We ran DFT (r2SCAN) on L12 Al3Zr in Pm-3m and found that its unscreened Drude plasma frequency ħω_p is 6.80 eV, its lowest plasmon energy ħω_pl is 16.40 eV, its plasmonic figure of merit −ε′/ε″ at 633 nm is 0.00, its solar absorptivity of the opaque material is 37 %, its luminous transmittance of a 10 nm thick film is 31 % and its average interband ε₂ between 800 and 2500 nm is 25.

When CaMnNiP2 in I-4m2 is calculated with DFT (r2SCAN), the compression modulus is 83 GPa.

We ran DFT (r2SCAN) on ZrCuKS3 in Cmcm and found that its shear modulus is 27.6 GPa, its elastic modulus is 68.4 GPa, its negative ratio of transverse to axial strain is 0.24, its mass density is 3.71 g/cm^3, its K is 39.3 GPa and its universal elastic anisotropy index is 2.4.

We ran DFT (r2SCAN) on LiCN in Pnma and found that its m*_h,a is 4.5 m0, its m_h* (∥ c) is 12 m0 and its hole eff. mass (b direction) is 29 m0.

When InCuYLi in F-43m is calculated with DFT (r2SCAN), the interband ε_2 at 3 eV is 14 and the interband ε_2 at 5 eV is 8.2.

We ran r²SCAN+U+rVV10 on CuAgTl2Br6 in P21/c and found that its Bader partial charge averaged over Tl sites is 0.74 e, its Bader partial charge averaged over Ag sites is 0.64 e, its Bader partial charge averaged over Cu sites is 0.72 e and its Bader partial charge averaged over Br sites is -0.47 e.

When WK2O3S in C2/m is calculated with DFT (r2SCAN), the E_hull is 0.0 meV per atom, the E_coh is 5.10 eV per atom, the mass density is 3.95 g/cm^3 and the formation energy E_f calculated with spin–orbit coupling (SOC) is -2.071 eV per atom.

We ran GW (G0W0@r²SCAN) on arsenopyrite-type RuSbTe in P21/c and found that its computed bandgap energy is 0.9 eV. Measurements on RuSbTe (P21/c) find a band gap of 0.5 eV (thermal gap, from data above 500 K, resistivity vs temperature).

When gadolinium-155 Mössbauer spectra of GdKGeS4 in P21 is calculated with r²SCAN+rVV10, the Gd Mössbauer isomer shift with respect to a source in SmPd3 is 0.55 mm/s, the eQV_zz(Gd) is -3.45 mm/s, the EFG tensor eigenvalue V_zz for Gd is -7.85 ×10²¹ V/m² and the gadolinium electric field gradient (EFG) asymmetry parameter is 0.65.

When RaGdAgSe3 in Cmcm is calculated with r²SCAN+rVV10, the absolute value of the nuclear quadrupole coupling constant of gadolinium is 154 MHz and the position of the highest-frequency peak in the gadolinium NQR spectrum is 77.4 MHz.

We ran DFT (r2SCAN) on CuSe2 in P63/mmc and found that its V/N is 21 Å3/atom. Measurements on CuSe2 (Pnnm) find a volume of 19.43 Å³/atom (diffraction).

When Pt3Ag3Au in P63/m is calculated with DFT (r2SCAN), the smallest platinum–platinum separation d_min is 2.76 Å, the Pt–Ag nearest-neighbor distance is 2.82 Å and the Ag–Au nearest-neighbor distance is 2.84 Å.